Q: What does r2SCAN give for Al3VC3 [P6_3/mmc, No. 194]?
A: The mean atomic volume is 10.8 Å³ per atom.

Q: What does r2SCAN give for Co2B [I4/mcm]?
A: The mean atomic volume is 8.6 Å³ per atom.
Measurements on it find a volume of 8.85 Å³/atom (diffraction).

Task: estimate the r²SCAN+U result for GaMnCuO3 [P3m1, No. 156].
Answer: mean atomic volume 11.6 Å³ per atom

Task: estimate the r²SCAN+rVV10 result for HfCrNSe2 [P2_1/m, No. 11].
Answer: mean atomic volume 17.5 Å³ per atom